First-principles data

Cd1 Cu2 Te4 Ti1 (I-42m, tetragonal), uniaxially strained by +0.5% along [110] by PBE → lattice constant a 6.225 Å, lattice constant c 12.26 Å, density 5.575 g/cm³, mean distance to the nearest neighbour 2.650 Å, shortest distance from Cd to its first shell of neighbours 2.868 Å, longest distance from Cd to its first shell of neighbours 2.869 Å
ordered NbAs0.25P0.75 (C2, monoclinic) by PBEsol (remark: doubtful: it includes the strain energy of another functional's geometry) → formation energy -0.98 eV/atom
C4 Mo3 Ta1 (Pm-3m, cubic) by r2SCAN (remark: without LO-TO splitting) → highest zone-center phonon 607 cm-1
Ge7Sn (P3m1) by LDA (remark: without LO-TO splitting) → highest zone-center phonon 285 cm-1 [experimental value: Ge0.875Sn0.125 (alloy, diamond cubic, biaxially strained, Fd-3m): highest zone-centre phonon 291.1 cm⁻¹ (film, 300 K, Raman spectroscopy)]
Si2GeSb4 (P21/m) by PBEsol (remark: doubtful: it includes the strain energy of another functional's geometry) → formation energy 0.35 eV/atom
Co1 Fe1 Ni2 (Pmm2, orthorhombic), biaxially strained by +0.8% in the (010) plane by WC → magnetic moment 1.40 μB/atom
Sn2GePb5 (P3m1) by r2SCAN (remark: doubtful: it includes the strain energy of another functional's geometry) → formation energy 0.22 eV/atom
Nd1 O5 Pb1 V2 (P4/mmm, tetragonal) by PBEsol → largest spin moment on one atom 2.953 μB
ZrTiSi2 (P21/m) by MACE-MPA-0 (machine-learned potential) → formation energy -0.82 eV/atom
TiTa (Cmmm) by LDA → lowest optical phonon at the zone centre (negative if imaginary) 37.04 cm⁻¹
CsAuLiCl3 (Ama2) by PBE → formation energy -1.33 eV/atom
Se3 Sn1 Tl2 (P-1, triclinic), in the unit cell of K2SnSe3 by PBE → electron effective mass 0.44 m_e
K5CuSb2 (R-3m), -1.2% biaxial strain in the (0001) plane by PBEsol → calculated smallest direct gap 1.068 eV
Ta2O5 (Pmmn) by PBEsol → volume 13.8 Å³/atom [experimental value: Ta2O5 (Pmmm): volume 12.73 Å³/atom (diffraction)]
C5 Ge3 (P-43m, cubic) by SevenNet-0 (machine-learned potential) → Vickers hardness (empirical estimate) 18.71 GPa, longitudinal speed of sound in a polycrystal 8.706 km/s, transverse speed of sound in a polycrystal 4.689 km/s, elastic Debye temperature 717.7 K
TiSiC2 (P63mc), -1.5% biaxial strain in the (0001) plane by PBEsol → calculated band gap 0.83 eV
ordered In1.5Ga0.5O3 (R3, rhombohedral), biaxially strained by +1.6% in the (10-10) plane by HSE06@PBE → calculated band gap 2.76 eV
Co3Bi2S2 (C2/m) by MACE-MPA-0 (machine-learned potential) → formation energy -0.24 eV/atom
wurtzite SiGe (P63mc), +2.4% biaxial strain in the (11-20) plane by PET-OMAD-S (machine-learned potential) → energy relative to the unstrained cell 12.73 meV/atom, mean in-plane stress, positive in tension 3.866 GPa
tetragonal WSi2, biaxially strained by -0.5% in the (001) plane by PBEsol (remark: without LO-TO splitting) → highest zone-center phonon 443 cm-1 [experimental value: WSi2 (I4/mmm): highest zone-centre phonon 450 cm⁻¹ (film, Raman scattering)]
C1 Si3 (R3m, rhombohedral), biaxially strained by +2.4% in the (0001) plane by PBEsol → volume 14.9 Å³/atom
PbHfCO (P3m1), at 1.5 GPa by rev-vdW-DF2 → calculated band gap 0.00 eV
ordered HfW0.5Mo1.5N3 (P3m1, trigonal), uniaxially strained by +0.8% along [0001] by PET-OMAD-S (machine-learned potential) → energy relative to the unstrained cell 1.135 meV/atom, uniaxial stress, positive in tension 4.225 GPa
Hf1 N6 Ti3 Zr2 (P3m1, trigonal) by LDA (remark: doubtful: it includes the strain energy of another functional's geometry) → formation energy -2.13 eV/atom